Computed values

platinum silicide (PtSi) [P6_3mc, hexagonal] was studied in PBEsol, where its bulk modulus equals 107 GPa.

scandium yttrium nitride (Sc2YN3) [I4/mmm, tetragonal] (+0.8% biaxial strain in the (001) plane) was studied in PET-OMat-S (machine-learned potential), where its energy difference ΔE with respect to the unstrained lattice equals 1.860 meV/atom and its mean in-plane stress (negative in compression) equals 2.881 GPa.

Within EAM (force field), FeAu2Ni intermetallic [P4/mmm, tetragonal] is found to have an atomic volume of 14.1 A^3/atom.

Within LDA, tin arsenide (Sn3As4) [P-43m, cubic] is found to have a calculated bandgap energy of 0.44 eV.

Within PBE, bismuth arsenide (Bi7As3) [Cm, monoclinic] (-3% biaxial strain in the (010) plane, other dimensions held) is found to have an energy difference ΔE with respect to the unstrained lattice of 16.25 meV/atom and a mean in-plane stress (negative in compression) of -2.591 GPa.

copper gallium aluminum oxide (Cu2GaAlO4) [P-3m1, trigonal] (+2.4% biaxial strain in the (0001) plane, other dimensions held) was studied in GW (G0W0@PBE), where its calculated lowest direct band-gap energy E_dir equals 3.112 eV.

Within PET-OMAD-S (machine-learned potential), CsRb3Au4 intermetallic [Im-3m, cubic] is found to have an atomic volume of 33.6 A^3/atom.

Experimentally, GaPt3 (Pm-3m) has a formation enthalpy of -165 kJ/mol (powder, direct synthesis calorimetry at 1373 K). L12 GaPt3 [Pm-3m, cubic] was studied in r2SCAN, where its formation energy equals -0.46 eV/atom.

Within rev-vdW-DF2, Ge2SbGaTe5 [P3m1, trigonal] is found to have an a of 4.194 Å, a lattice parameter c of 16.71 Å, a mass per unit volume of 6.359 g/cc, an average nearest-neighbour interatomic distance of 2.926 Å, a d_min(Ge–first shell) of 2.930 Å and a distance from Ge to its farthest first-shell neighbor of 3.000 Å.

RuMo4 intermetallic [I4/mmm, tetragonal] (at 3 GPa) was studied in LAK, where its DOS within ~0.2 eV of E_F equals 0.610 states/eV per atom.

Pt2AgZn intermetallic [P4/mmm, tetragonal] was studied in r2SCAN, where its formation energy equals -0.34 eV/atom.

Within r2SCAN, titanium niobium aluminum carbide (TiNbAlC) [P-3m1, trigonal] (-3% uniaxial strain along [0001]) is found to have an atomic volume of 14.0 A^3/atom.

CsPb2Br5 [I4/mcm] was studied in PBEsol+D3, where its atomic volume equals 32.3 A^3/atom.

In the lab, Si0.75Ge0.25 (diamond-type random alloy, Fd-3m) shows a highest zone-centre phonon of 502 cm⁻¹ (film, 300 K, Raman scattering). GeSi3 [P3m1, trigonal] (-2.4% biaxial strain in the (0001) plane) was studied in PBEsol (remark: without LO-TO splitting), where its maximum zone-center phonon frequency (no LO-TO splitting) equals 515 cm-1.

Within HSE06, a freestanding sheet of silver(I) iodide (AgI) is found to have a calculated lowest direct band-gap energy E_dir of 3.209 eV.

NiWMoAl intermetallic [F-43m, cubic] was studied in EAM (force field), where its bulk modulus equals 144 GPa.

Within PBEsol, Ga2AlP3 [P3m1] (P3m1 order with 33% unlike pairs) is found to have an a of 3.841 Å, a lattice parameter c of 18.99 Å, a mass per unit volume of 3.551 g/cc and an average nearest-neighbour interatomic distance of 2.356 Å.

Within LDA, WMoS2Se2 [Cm] is found to have a m_e* of 0.65 m_e.

Within PBE+U, strontium gallium vanadium oxide (Sr3GaVO7) [I4mm, tetragonal] is found to have an atomic volume of 13.2 A^3/atom.

FeGa4 intermetallic [Im-3m, cubic] was studied in MS2 (remark: doubtful), where its formation energy equals -0.13 eV/atom.

Within WC, Pb2SSe [P4/nmm, tetragonal] (-0.75% biaxial strain in the (001) plane) (remark: doubtful: the gap is so narrow that the bands may be inverted) is found to have a m_e* of 0.11 m_e.

Within LDA, InAgOSe [Pmm2, orthorhombic] (at 2 GPa) is found to have a DOS within ~0.2 eV of E_F of 0.329 states/eV per atom.

Experiment gives unstrained AlP (zincblende, F-43m) a smallest direct gap of 3.62 eV (300 K, excitonic gap, photoluminescence). Within HSE06, zinc-blende AlP [F-43m] (-0.8% biaxial strain in the (111) plane) is found to have a calculated lowest direct band-gap energy E_dir of 4.083 eV.

Sb2Se2Te [R3m, rhombohedral] (+1.5% biaxial strain in the (0001) plane) was studied in PBE+D3(BJ) (remark: without LO-TO splitting), where its maximum zone-center phonon frequency (no LO-TO splitting) equals 185 cm-1.

Sn2CGe [P-4m2, tetragonal] was studied in PBE, where its DOS within ~0.2 eV of E_F equals 0.153 states/eV per atom, its ⟨v_F⟩ equals 3.628 10⁵ m/s, its arithmetic mean of the Voigt and Reuss shear moduli equals 37.94 GPa, its Hill Young's modulus E_H equals 95.39 GPa, its elastic tensor component C11 equals 112.2 GPa and its elastic tensor component C12 equals 39.58 GPa.

rubidium cesium magnesium fluoride (RbCsMg2F6) [P4/mmm, tetragonal] was studied in PET-MAD-S 1.6 (machine-learned potential) (remark: without LO-TO splitting), where its maximum zone-center phonon frequency (no LO-TO splitting) equals 434 cm-1.

In experiments on InPO4 (orthorhombic, Cmcm), the density is 4.9 g/cm³ (298 K). Within r2SCAN, InPO4 [P3121] is found to have an a of 4.937 Å, a lattice parameter c of 11.72 Å, a mass per unit volume of 4.225 g/cc, an average nearest-neighbour interatomic distance of 1.619 Å, a d_min(In–first shell) of 2.031 Å and a distance from In to its farthest first-shell neighbor of 2.061 Å.

lead cadmium sulfide (PbCd2S3) [Cc, monoclinic] (-2.4% uniaxial strain along [010]) was studied in RPBE, where its calculated bandgap energy equals 1.91 eV.

GaAl2 intermetallic [P-3m1, trigonal] was studied in BLYP, where its atomic volume equals 18.7 A^3/atom.

magnesium cadmium selenide (MgCd3Se4) [Amm2, orthorhombic] was studied in HSE06@PBE, where its calculated lowest direct band-gap energy E_dir equals 1.686 eV.

Within PET-OMat-S (machine-learned potential), potassium mercury arsenide (KHgAs) [P6_3mc, hexagonal] is found to have a formation energy of -0.29 eV/atom.

CoRhAl2 intermetallic [P4/mmm, tetragonal] was studied in PET-OMat-S (machine-learned potential), where its elastic tensor component C44 equals 118.2 GPa, its VRH Poisson's ratio equals 0.271, its v_L (polycrystal) equals 6.604 km s⁻¹, its transverse acoustic velocity v_T in polycrystalline form equals 3.702 km s⁻¹ and its θ_D from elastic constants equals 527.3 K.